First-principles data

Cr₂O₃ in R3̄ was studied in r²SCAN+U, where its electron band mass equals 2.80 mₑ.
Within r2SCAN, BaPr2Sc2O7 in P42/mnm is found to have a shortest Sc–O bond length of 2.07 Å, a shortest Pr–O bond length of 2.32 Å and a shortest Ba–O bond length of 2.76 Å.
Within r2SCAN, FePdSi in P4/nmm is found to have a Fe atomic magnetic moment μ(Fe) of 2.19 μB, a Pd atomic magnetic moment μ(Pd) of -0.05 μB and a Si atomic magnetic moment μ(Si) of -0.11 μB.
Within r²SCAN+SOC, Ti₂VCu in P4/mmm is found to have a MAE/V of 0.066 MJ/m³, a MAE of 0.025 meV per magnetic atom and a spin part of the magnetisation of 0.18 T.
BaMg(CO3)2 in R-3c was studied in r2SCAN, where its rate of change of the band gap with pressure equals -24.5 meV/GPa, its calculated slope of E_g versus the natural logarithm of volume equals 1.68 eV, its calculated change in the smallest direct energy gap per unit volumetric strain equals 1.68 eV and its bulk modulus −V(∂P/∂V) equals 68.5 GPa. In experiments on BaMg(CO3)2 (R-3c), the bulk modulus is 66.2 GPa (single crystal, single-crystal X-ray diffraction in a diamond-anvil cell).
KCuHfS₃ in Cmcm was studied in r²SCAN shifted to the HSE06 gap, where its long-wavelength refractive index equals 2.54, its optical dielectric constant equals 6.45, its RI at 589 nm equals 2.77, its birefringence Δn at long wavelengths equals 0.360, its birefringence (λ = 589 nm) equals 0.511 and its lowest photon energy with direct absorption coefficient α_dir ≥ 1 μm⁻¹ equals 1.71 eV.
Within r²SCAN+rVV10, C₁₂H₁₀N₂S₂Sn in P1̄ is found to have an electron mass 3° off the a-axis of 2.3 mₑ, an electron mass 22° off the c-axis of 10 mₑ and an effective mass of electrons (4° from the normal to the a–c plane) of 32 mₑ.
Within r2SCAN, SrCu₆Sb₂ in P4/mmm is found to have a σ_abs/V for a small spherical nanoparticle in water at λ = 400–700 nm of 22 μm²/μm³ and a σ_abs/V for a small spherical nanoparticle in water at λ = 700–1350 nm of 9.0 μm²/μm³.